First-principles data

optB86b-vdW run on Sc₄InGaN₂ [P6̄m2] finished: DOS near E_F (about ±0.2 eV) = 0.531 states/eV per atom
GGA-PBEsol run on Li₂AgF₃ [Immm] finished: formation energy from the elements = -2.2 eV atom⁻¹
GGA-PBEsol run on Li2TiF6 [Fm-3m] finished: optical constant n at 193 nm = 1.309, absorption index k at 193 nm = 0.465, long-wavelength index of refraction (isotropic average) = 1.532, linear birefringence (e-ray index minus o-ray index) = 0.000
HSE06 run on Nb₂ZnC [P6₃/mmc], (101̄0) plane strained biaxially by +2% (remark: without LO-TO splitting) finished: highest-frequency Γ mode without LO–TO splitting = 686 1/cm
LAK run on NbVCN [P-6m2] finished: magnetization M = 0.3 μB/atom
r2SCAN0 run on Zr₂TiHfO₈ [C222], same cell size and shape as Zr₂TiGeO₈ finished: computed E_g (direct) = 5.917 eV
LDA run on monoclinic copper germanium sulfide, +1.6% strain along the [001] axis, no transverse cell relaxation finished: computed E_g (direct) = 0.217 eV [experiment: unstrained Cu2GeS3 (Cc): band gap = 1.59 eV (exciton photoluminescence)]
r²SCAN run on Ta2GeC [P63/mmc] finished: volume per atom = 14 Å3/atom